How well do first-principles methods describe Ca3Ir4Ge4 (I-43m)?

### Resistivity at 300 K
| source | value | notes |
|---|---|---|
| lab | 400 μΩ cm | polycrystal, 300 K, four-probe |
| PBEsol+SOC | 190 μΩ cm | calculated |
| the Boltzmann equation for a metal (on r²SCAN's electron-phonon coupling, with PBEsol's spin-orbit correction) | 195.1 μΩ cm | calculated |
| r2SCAN | 180 μΩ cm | calculated |

### Band gap
| source | value | notes |
|---|---|---|
| lab | 0 eV | a metal, no gap |
| PBEsol | 0.00 eV | calculated |
| r²SCAN+rVV10 | 0.00 eV | calculated |
| r2SCAN | 0.00 eV | calculated |

### Superconducting temperature
| source | value | notes |
|---|---|---|
| lab | 1.8 K | roughly, from the heat capacity, on a polycrystal |
| r²SCAN, by Allen and Dynes formula | 5.7 K | calculated |
| PBEsol+SOC, by Allen and Dynes formula | 3.7 K | calculated |
| r²SCAN, by McMillan's formula | 5.5 K | calculated |
| r2SCAN | 5 K | calculated |
| PBEsol+SOC | 3.1 K | calculated |
| PBEsol+SOC, by McMillan's formula | 3.6 K | calculated |
| anisotropic Eliashberg theory in r²SCAN | 5 K | calculated |
| isotropic Eliashberg theory in r²SCAN | 4.4 K | calculated |

### Debye temperature
| source | value | notes |
|---|---|---|
| lab | 235 K | polycrystal, calorimetric, relaxation calorimetry |
| r2SCAN | 277 K | calculated |

### Lattice constant a
| source | value | notes |
|---|---|---|
| lab | 7.57 Å | 293 K, powder X-ray diffraction |
| r2SCAN | 7.582 Å | calculated |